DFT results

- W3MoSe8 (P-6m2): r²SCAN+rVV10 (remark: without LO-TO splitting) highest Γ-point phonon frequency 355 cm-1
- TeO2 (P3121): HSE06 hybrid DFT (remark: without LO-TO splitting) highest Γ-point phonon frequency 803 cm-1; vs experiment: TeO2 (P41212): highest zone-centre phonon 786 cm⁻¹ (at 85 K, by Raman scattering, on a single crystal)
- Ba5Ta4O15 (P-3m1): r²SCANh (remark: without LO-TO splitting) highest Γ-point phonon frequency 878 cm-1
- V2Mo2O11 (R-3m): r²SCAN+rVV10 (remark: without LO-TO splitting) highest Γ-point phonon frequency 1028 cm-1
- MgAl4Te7 (P1): HSEsol (remark: without LO-TO splitting) highest Γ-point phonon frequency 366 cm-1
- Tl3InSb2Te2Se4 (P-3m1): r2SCAN meta-GGA (remark: without LO-TO splitting) highest Γ-point phonon frequency 180 cm-1
- PtS2 (R-3m): HSE06+D3 (remark: without LO-TO splitting) highest Γ-point phonon frequency 365 cm-1; vs experiment: PtS2 (P-3m1): highest zone-centre phonon 343 cm⁻¹ (film, Raman)
- W$_3$La$_2$O$_{12}$ (C222): r²SCAN0 (remark: without LO-TO splitting) highest Γ-point phonon frequency 1029 cm-1; vs experiment: W3La2O12 (alpha, modulated scheelite-type, C2/c): highest zone-centre phonon 950 cm⁻¹ (powder, 300 K, Raman scattering)
- ZrMnRbF$_7$ (Cmcm): PBEsol+U (remark: without LO-TO splitting) highest Γ-point phonon frequency 575 cm-1
- Na2NiTiO4 (Pbcm): r²SCAN+U (remark: without LO-TO splitting) highest Γ-point phonon frequency 667 cm-1
- TiGeO4 (Pmmm): r2SCAN meta-GGA (remark: without LO-TO splitting) highest Γ-point phonon frequency 847 cm-1
- Ti$_5$Cr$_4$GeO$_{18}$ (P1): r2SCAN meta-GGA (remark: without LO-TO splitting) highest Γ-point phonon frequency 792 cm-1